Al2NiCo in Pm, no. 6, (001) plane strained biaxially by +0.8%
functional: PET-OMat-S (machine-learned potential)
volume per atom: 12.5 Å³/atom

CoSb6Se2 in P-62m
functional: AM05
remark: doubtful: it includes the strain energy of another functional's geometry
formation energy per atom: 0.17 eV per atom

NdLaO3 in P3m1, no. 156, +1% biaxial (0001) strain at constant perpendicular cell length
functional: GGA-PBE
total magnetic moment per atom: 0.60 μB/atom

FeBiO3 in R3c, no. 161, (0001) plane strained biaxially by -0.5%
functional: GGA-PBEsol
remark: not the ground state
unit-cell parameter a: 5.426 angstrom
c-axis length: 13.45 angstrom
crystal density: 9.091 g/cm³
average distance from each atom to its closest neighbor: 2.023 angstrom
shortest Fe–neighbor distance in the first coordination shell: 1.937 angstrom
maximum first-shell bond length around iron: 1.975 angstrom
measured: unstrained FeBiO3 (R3c): density 8.38 g/cm³ (bulk); unstrained FeBiO3 (rhombohedral perovskite, R3c): a = 5.56, c = 13.75 Å (298 K, X-ray diffraction)

orthorhombic ScLaO3
functional: PET-OMat-S (machine-learned potential)
volume per atom: 13.6 Å³/atom
measured: volume 13.31 Å³/atom (diffraction)

In3Y2N5 in I4/mmm, no. 139
functional: PET-OMat-S (machine-learned potential)
remark: without LO-TO splitting
highest-frequency Γ mode without LO–TO splitting: 558 cm^-1

ordered W0.75Mo0.25Te2 in P-6m2, no. 187, +3% biaxial (0001) strain at constant perpendicular cell length
functional: HSE06@PBE
computed band gap Eg: 0.99 eV

ordered HgS0.5Se0.5 in Cm, no. 8
functional: optB88-vdW
volume per atom: 28.7 Å³/atom

CdZnTe2 in R3m, -2% biaxial strain in the (0001) plane
functional: GGA-PBE
computed band gap Eg: 0.62 eV

Ru2WTi in P4/mmm, no. 123
functional: MACE-MPA-0 (machine-learned potential)
elastic constant C44: 122.9 GPa

CuAlCl4 in P-42c, +1% uniaxial strain along [001]
functional: GGA-PBEsol
volume per atom: 24.0 Å³/atom
measured: unstrained CuAlCl4 (Pna21): volume 25.06 Å³/atom (293 K, diffraction)

rutile GeO2, P = 16 GPa
functional: GW (G₀W₀@PBE)
computed direct band gap: 5.041 eV
measured: GeO2 (rutile, P42/mnm) at ambient pressure: band gap 4.68 eV

Ge2CO6 in C2, -1.6% biaxial strain in the (001) plane
functional: GGA-PBEsol
maximum first-shell bond length around carbon: 1.396 angstrom
lattice strain perpendicular to the (001) planes: 1.337 %

BiPb in P4/mmm, no. 123
functional: optB88-vdW
density of states within about 0.2 eV of the Fermi energy: 0.535 states/eV per atom

Ge2C3 in R3m, no. 160, P = 2 GPa
functional: rVV10
ΔV/V0: -2.311 %

ordered Hf0.5Ti0.5WMo in Imm2, no. 44
functional: LAK
density of states within about 0.2 eV of the Fermi energy: 0.415 states/eV per atom